[PET-MAD-S 1.6 (machine-learned potential)] Pb6SnSe7 (R-3m): volume = 29.3 Å³/atom
[MACE-MPA-0 (machine-learned potential)] LaGd2In (P4/mmm) (remark: not the ground state): volume = 31.0 Å³/atom
[TPSS] Zr3Ag (#223): volume = 21.1 Å³/atom; vs measured: Zr3Ag (P4/mmm): volume 20.78 Å³/atom (diffraction)
[HSE06 hybrid DFT] Ga5AlP4Sb2 (#25), +1.5% (001) biaxial strain: volume = 23.4 Å³/atom
[rSCAN] hexagonal-diamond germanium: volume = 23.0 Å³/atom; vs measured: Ge (Fd-3m): volume 22.63 Å³/atom (diffraction)
[r2SCAN meta-GGA] WSn (P6/mmm): volume = 21.3 Å³/atom
[r2SCAN+D3(BJ)-ATM] RbIF6 (#148): volume = 16.5 Å³/atom
[PET-OMAD-S (machine-learned potential)] Ba4TeO3 (Pm-3m): volume = 28.0 Å³/atom